Calculated properties

L12 Mn3Ir by r²SCANh -> total magnetic moment per atom 1.0 μ_B/atom
rutile-type osmium(IV) oxide by r²SCAN -> lattice parameter a 4.466 Å, c-axis length 3.193 Å; vs lab value: a = 4.519, c = 3.196 Å (rutile type)
Cd4As2I3 (Pa-3) by revPBE+D3 -> V/N 30 Å3/atom; vs lab value: volume 30.46 Å³/atom (diffraction)
Ge1 Te4 Zr1 (No. 36), on the r2SCAN+rVV10 structure by G0W0 from PBE -> theoretical Eg (direct) 0.72 eV
Ba2 Cl1 Cs1 S4 Sn1 (No. 14) by PBE+D3 -> V/N 31 Å3/atom; vs lab value: volume 30.44 Å³/atom (153 K, diffraction)
cubic caesium calcium chloride, on the r2SCAN+rVV10 structure by HSE06 with spin-orbit coupling -> theoretical Eg 6.8 eV
As2 Mn2 Zn1 (No. 164) by r²SCAN0 -> V/N 20 Å3/atom; vs lab value: volume 19.13 Å³/atom (diffraction)
Cu1 Ga3 K2 Se6 (No. 15) by BEEF-vdW -> theoretical Eg 1.0 eV
Bi1 Cd1 Cl1 O2 (No. 11) by r²SCAN0 -> formation energy -1.4 eV per atom
Eu1 Li1 P1 Se4 (No. 40) by r²SCAN+D3 -> lattice parameter a 9.740 Å, lattice constant b 9.829 Å, c-axis length 7.322 Å; vs lab value: a = 10.559, b = 10.415, c = 6.492 Å (crystal structure refinement, on the paper's own axes)
ZnWO4 (zinc tungsten oxide) (No. 13) by revTPSS -> compressional wave velocity vp 5.40 km s⁻¹, S-wave velocity VS 2.65 km s⁻¹, Debye characteristic temperature 394 K
Cs3Cu2I5 (Pnma) by r²SCAN+rVV10 -> V/N 41 Å3/atom; vs lab value: volume 42.61 Å³/atom (diffraction)
γ'-molybdenum monocarbide by AM05 -> single-crystal elastic constant C33 510 GPa, single-crystal elastic constant C44 194 GPa, single-crystal elastic constant C66 187 GPa
Ga1 Ni2 V1 (No. 225) by rVV10 -> lattice parameter a 5.830 Å; vs lab value: a = 5.806 Å (diffraction)
Cs3Sb2I9 (P-3m1), on the r2SCAN+rVV10 structure by r²SCANh -> theoretical Eg 1.9 eV; vs lab value: band gap 2.05 eV (layered perovskite)
IrO2 (iridium(IV) oxide) (No. 136) by optB88-vdW -> spin magnetic moment μS on the iridium atom 0.00 μB
wurtzite-derived Zn2PN3 by PBE0 -> theoretical Eg (direct) 5.71 eV
C1 Ge1 V2 (No. 194) by SCAN -> lattice parameter a 2.991 Å, c-axis length 11.965 Å; vs lab value: a = 3, c = 12.25 Å (MAX phase)
Cu2 Y1 (No. 74) by r²SCAN0 -> lattice parameter a 4.290 Å, lattice constant b 6.854 Å, c-axis length 7.329 Å; vs lab value: a = 4.308, b = 6.891, c = 7.303 Å (diffraction, on the paper's own axes)
Ga1 Zr2 (No. 140) by HSEsol -> total magnetic moment per atom 0.0 μ_B/atom
hexagonal cadmium(II) selenide, on the r2SCAN+rVV10 structure by G0W0 from PBE -> theoretical Eg 1.5 eV; vs lab value: band gap 1.7 eV (hexagonal)
Ag1 K2 S4 V1 (No. 70), on the r2SCAN+rVV10 structure by G0W0 from r²SCAN -> theoretical Eg (direct) 2.68 eV
chalcopyrite silver gallium ditelluride, on the r2SCAN+rVV10 structure by r²SCAN+rVV10 with independent particles and HSE06's gap, where absorption reaches 1 per μm -> theoretical optical band gap energy 1.40 eV; vs lab value: band gap 1.32 eV (chalcopyrite, direct)
Ag1 Bi1 P2 S6 (No. 2) by BLYP (remark: it relaxed far from the starting structure) -> formation energy -0.2 eV per atom
USi3 (uranium trisilicide) (No. 221) by vdW-DF3-opt2 -> V/N 16 Å3/atom; vs lab value: volume 16.36 Å³/atom (diffraction)
δ-diyttrium trisulfide by r²SCAN0 -> theoretical Eg (direct) 3.33 eV; vs lab value: band gap 2.58 eV (monoclinic)
gamma-CuI (F-43m) by LDA -> V/N 25 Å3/atom; vs lab value: volume 29.08 Å³/atom (diffraction)
α-germanium(II) selenide by revTPSS -> formation energy -0.3 eV per atom; vs lab value: formation enthalpy -50.3 kJ/mol (298.15 K)
CaTe2O5 (P21/c) by HSE06, corrected for spin-orbit coupling -> theoretical Eg 4.8 eV
CdO (Fm-3m) by revPBE+D3 (remark: the same as its TO mode, since it is a metal in this method) -> long-wavelength LO phonon frequency ωLO 254 cm^-1; vs lab value: zone-centre LO phonon 527 cm⁻¹ (cubic)
rock-salt RbCl (Fm-3m) by HSE06 -> rigidity modulus μ of the isotropic aggregate 8.05 GPa, E (polycrystalline average) 20.5 GPa, aggregate Poisson's ratio 0.274, single-crystal elastic constant C11 34.2 GPa, single-crystal elastic constant C12 5.6 GPa, single-crystal elastic constant C13 5.6 GPa; vs lab value: shear modulus 7.8 GPa, Young's modulus 19.73 GPa (NaCl structure, polycrystal, 298 K, Voigt-Reuss-Hill average of single-crystal constants, from single-crystal elastic constants), Poisson's ratio 0.295 (rock salt, 298 K, Hill average of single-crystal elastic constants, ultrasonic pulse), C11 36.46 GPa, C12 6.1 GPa (rock salt, single crystal)
CuFeSe2 (copper iron diselenide) (No. 111) by LDA -> V/N 19 Å3/atom; vs lab value: CuFeSe2 (P-42c): volume 21.12 Å³/atom (diffraction)